Pt4S3Se5, neutral vacant selenium site (site 3 of 5) in a sheet, 36-atom cell / GFN1-xTB (tight binding) / computed maximum bandgap in the neighbourhood of the Fermi energy: 0.637 eV / computed gap between the highest occupied and lowest unoccupied levels: 0.637 eV
Ba7F12Cl2 (P-6, hexagonal), neutral vacant fluorine site (next to 4 Ba and 5 F), 42-atom cell / HSE06 / computed maximum bandgap in the neighbourhood of the Fermi energy: 5.470 eV / computed gap between the highest occupied and lowest unoccupied levels: 1.343 eV / total spin moment per cell: 1 μB / largest local magnetic moment (spin contribution): 0.041 μB
CdZnSe2 (I-42d, tetragonal), neutral cadmium on the zinc site, 32-atom cell / M06 / computed maximum bandgap in the neighbourhood of the Fermi energy: 2.221 eV / computed gap between the highest occupied and lowest unoccupied levels: 2.221 eV [measured: undoped CdZnSe2 (alloy, F-43m): band gap 2.1 eV (experimental value quoted from Adachi's 2009 compilation)]
InGa6AlN8 (F-43m, cubic), neutral vacant nitrogen site (next to 1 Al and 3 Ga), 32-atom cell / RS-DDH / computed maximum bandgap in the neighbourhood of the Fermi energy: 1.734 eV / computed gap between the highest occupied and lowest unoccupied levels: 0.000 eV
wurtz-stannite Cu2ZnSiS4, substitutional gallium impurity at the copper site, 1 in 8 / HISS / computed maximum bandgap in the neighbourhood of the Fermi energy: 2.469 eV / computed gap between the highest occupied and lowest unoccupied levels: 2.469 eV [measured: undoped Cu2ZnSiS4 (orthorhombic, wurtzite-derived, Pmn21): band gap 3.25 eV]
Hg3Zn5S4Se4 (Pm, monoclinic), neutral mercury on the zinc site (site 2 of 5), 32-atom cell / SCAN0 / computed maximum bandgap in the neighbourhood of the Fermi energy: 2.061 eV / computed gap between the highest occupied and lowest unoccupied levels: 2.061 eV
CdC2O4 (P21/c, monoclinic) / HISS / computed maximum bandgap in the neighbourhood of the Fermi energy: 6.174 eV / computed gap between the highest occupied and lowest unoccupied levels: 6.174 eV
Cd4Zn2STe5 (Cm, monoclinic), substitutional phosphorus impurity at the tellurium site (site 1 of 5), 1 in 15 / N12 / computed maximum bandgap in the neighbourhood of the Fermi energy: 0.657 eV / computed gap between the highest occupied and lowest unoccupied levels: 0.000 eV